DFT results

With PET-OMat-S (machine-learned potential), we obtain for CuYSrSe3 in Cmcm a volume of 24.7 A^3/atom.
Calculations on ZnCd5S4Te2 in Cm with CAM-B3LYP yield a volume of 27.7 A^3/atom.
With r2SCAN+rVV10, we obtain for Sn3TeSe8 in R-3m a volume of 27.0 A^3/atom.
With HSE06, we obtain for C49 hafnium disilicide in Cmcm a volume of 16.2 A^3/atom. Measurements on it find a volume of 16.23 Å³/atom (diffraction).
Calculations on W3HfB4 in Pmm2 with PBEsol yield a volume of 10.7 A^3/atom.
Calculations on lithium hexafluoroarsenate in R-3 with PET-OMAD-S+D3(BJ) (machine-learned potential) yield a volume of 11.6 A^3/atom.
Calculations on In3Al3NP5 in P3m1 (+0.5% uniaxial strain along [1-100]) with rMS-RPBEl yield a volume of 21.8 A^3/atom.
With PBEsol, we obtain for GaAuO2 in R-3m (at 15 GPa) a volume of 11.1 A^3/atom.
With PBEsol+D3, we obtain for cubic perovskite strontium metasilicate a volume of 9.7 A^3/atom. In the lab, SrSiO3 (C2/c) shows a volume of 14.92 Å³/atom (293 K, diffraction).
Calculations on Zr2SSeTe2 in P3m1 with rVV10 yield a volume of 27.8 A^3/atom.
Calculations on Hf2SbS in R3m with r2SCAN+rVV10 yield a volume of 19.9 A^3/atom.
Calculations on lanthanum niobate in I41/a with PBEsol yield a volume of 13.8 A^3/atom. In experiments on LaNbO4 (C2/c), the volume is 13.95 Å³/atom (diffraction).
Calculations on AgNiHf in I4mm with AM05 yield a volume of 15.7 A^3/atom.
With PBEsol, we obtain for MgSc3N in Pm-3m a volume of 17.9 A^3/atom.
Calculations on NbMg2O3 in C2/m with HSE12 yield a volume of 9.6 A^3/atom.
With BEEF-vdW, we obtain for Al in R-3m a volume of 23.7 A^3/atom. In experiments on Al (Fm-3m), the volume is 16.60 Å³/atom (diffraction).
With HISS+SOC, we obtain for Ca6HfSe2S6 in Fm-3m a volume of 25.0 A^3/atom.
Calculations on Zr2Hf in P6/mmm with AM05 yield a volume of 21.8 A^3/atom.
With PBEsol, we obtain for Ag2CuGd3O6 in C2/m a volume of 16.5 A^3/atom.
Calculations on InZnPtBa in R3m with PBEsol yield a volume of 25.8 A^3/atom.
Calculations on Al3Cu2 in P-3m1 with PET-MAD-S 1.6 (machine-learned potential) yield a volume of 14.6 A^3/atom.
With PET-MAD-S 1.6 (machine-learned potential), we obtain for BaGeF4 in Amm2 a volume of 18.1 A^3/atom.
Calculations on FeRuGa6 in Pmn21 with HSE06 yield a volume of 16.5 A^3/atom.
With MEAM (force field), we obtain for AlN in R3m (+0.8% uniaxial strain along [0001]) a volume of 10.4 A^3/atom. In the lab, unstrained AlN (P63mc) shows a volume of 10.43 Å³/atom (diffraction).
Calculations on InCuAg in I4mm (-3% biaxial strain in the (100) plane) with r2SCAN+SOC yield a volume of 16.8 A^3/atom.
With PET-MAD-S 1.6 (machine-learned potential), we obtain for rhombohedral potassium niobium oxide a volume of 13.1 A^3/atom. Experimentally, KNbO3 (P4mm) has a volume of 12.98 Å³/atom (diffraction).
Calculations on Ir2Ni in Immm with PBEsol yield a volume of 12.9 A^3/atom.
Calculations on BaNi2As2 in C2/m with PBEsol yield a volume of 19.4 A^3/atom.
Calculations on PdAlSb in F-43m with SevenNet-l3i5 (machine-learned potential) yield a volume of 20.0 A^3/atom.
Calculations on Pb5SSe4 in R3m with PBEsol yield a volume of 35.7 A^3/atom.
Calculations on MgYIr2Ga2 in P-3m1 (+2% biaxial strain in the (0001) plane) with HSE06 yield a volume of 17.9 A^3/atom.
With PBEsol, we obtain for Sc4PAsBi2 in P2/m (at 1 GPa) a volume of 22.0 A^3/atom.